Computed values

HgTaO3 (space group Pm-3m) / SCAN / V/N: 12.8 Å^3/atom
rubidium hexafluoronickelate(IV) (space group Fm-3m) / PBEsol / V/N: 16.4 Å^3/atom [expt.: volume 16.83 Å³/atom (diffraction)]
FeCoMn2 (space group Fm-3m) / PBEsol / V/N: 10.8 Å^3/atom
MgCu2-type ZrW2, -1.2% (001) biaxial strain / EAM (force field) / V/N: 18.3 Å^3/atom [expt.: unstrained ZrW2 (Fd-3m): volume 18.51 Å³/atom (diffraction)]
Mn2FeNi (space group P4/mmm), +0.5% biaxial strain in the (100) plane / PBEsol (remark: doubtful) / V/N: 10.3 Å^3/atom
PbZrNSb (space group P3m1) / PBE / V/N: 24.3 Å^3/atom
CdZnTe2 (space group R3m), -1.5% (0001) biaxial strain / AM05 / V/N: 30.7 Å^3/atom
3C-silicon carbide / rSCAN / V/N: 10.3 Å^3/atom [expt.: volume 10.35 Å³/atom (diffraction)]
Ru7Co (space group Im-3m) / PBEsol (remark: doubtful) / V/N: 13.4 Å^3/atom
In3GaN4 (space group P-43m) / MACE-MPA-0+D3(BJ) (machine-learned potential) / V/N: 14.6 Å^3/atom
CePbGa2O6 (space group R32), -0.75% uniaxial strain parallel to [0001] / PBE / V/N: 12.1 Å^3/atom
simple cubic silicon, at a pressure of 10 GPa / MACE-MPA-0 (machine-learned potential) / V/N: 14.8 Å^3/atom [expt.: Si (Fd-3m) at ambient pressure: volume 20.02 Å³/atom (diffraction)]